Q: What does DFT-PBE give for InAlP2 (P-4m2, no. 115) (biaxial ε∥ = +0.5%, (001) plane)?
A: The static dielectric constant ε0 is 12.

Task: estimate the MEAM (force field) result for MnFeNi6 (Pmm2, no. 25) (remark: without LO-TO splitting).
Answer: highest optical phonon frequency at Γ 290 cm^-1

Task: estimate the DFT-PBEsol result for Fe2Co3Ni3 (P-4m2, no. 115) (biaxial ε∥ = +2.25%, (001) plane).
Answer: total magnetic moment per atom 1.5 μ_B/atom

Q: What does PW91 give for hexagonal yttria (P-3m1, no. 164) (remark: without LO-TO splitting)?
A: The highest optical phonon frequency at Γ is 496 cm^-1.
As measured, Y2O3 (Ia-3) has a highest zone-centre phonon of 592 cm⁻¹ (powder, Raman).

Q: What does DFT (r2SCAN) give for TaRuIrCo (Pmmm, no. 47)?
A: The cell volume per atom is 14 Å^3/atom.

Q: What does DFT-PBE give for silicon carbide (SiC) (P3m1, no. 156)?
A: The crystal density is 3.076 g/cm³, the mean nearest-neighbour (NN) spacing is 1.812 angstrom, the a is 2.743 angstrom, the c-axis lattice parameter is 9.967 angstrom and the average distance from the C site to its 4 nearest neighbors is 1.701 angstrom.
Experiment gives SiC (phase not stated) a density of 3200 kg/m³, or 3.2 g/cm³ (filament).

Q: What does r2SCAN+D3(BJ) give for Sn2GeSe6 (P-31m) (+2.4% biaxial strain in the (0001) plane)?
A: The lowest q = 0 optical phonon frequency ν_opt (minus sign if imaginary) is 59.57 cm^-1.

Task: estimate the DFT-PBE result for ScInO3 (R3c).
Answer: lowest q = 0 optical phonon frequency ν_opt (minus sign if imaginary) 132.5 cm^-1

Q: What does HSE06@PBE give for Rb2Ca2AsSb (P4mm, no. 99) (biaxial ε∥ = +1%, (001) plane)?
A: The calculated minimum direct band gap is 2.131 eV.

Task: estimate the DFT-PBEsol result for manganese monosilicide (MnSi) (P6_3/mmc, no. 194) (starting from the NiAs-type structure).
Answer: E_f -0.4 eV/atom
In experiments on MnSi (P213), the formation enthalpy is -60.7 kJ/mol (298 K).

Task: estimate the DFT-PBE result for GaAlO3 (R3c, no. 161) (biaxial ε∥ = -2%, (0001) plane).
Answer: conduction-band effective mass 0.34 mₑ

Task: estimate the DFT-PBEsol result for BiSb (R3m) (+3% biaxial strain in the (11-20) plane) (remark: without LO-TO splitting).
Answer: highest optical phonon frequency at Γ 123 cm^-1

Task: estimate the GW (G0W0@PBE) result for alpha-cesium lead triiodide (Pm-3m, no. 221).
Answer: calculated minimum direct band gap 2.160 eV

Task: estimate the DFT-PBE result for Ga3AlP3As (Cm, no. 8) (+3% (001) biaxial strain, out-of-plane dimension fixed).
Answer: conduction-band effective mass 0.08 mₑ

Q: What does DFT-PBEsol give for Li2ZrWO6 (R3)?
A: The E_f is -2.6 eV/atom.

Task: estimate the DFT-PBEsol result for TiTaN2 (P4/mmm).
Answer: a 3.047 angstrom, c-axis lattice parameter 4.288 angstrom, crystal density 10.71 g/cm³, mean nearest-neighbour (NN) spacing 2.144 angstrom, shortest Ta–neighbor distance in the first coordination shell 2.144 angstrom and distance from tantalum to the furthest atom in its first coordination sphere 2.155 angstrom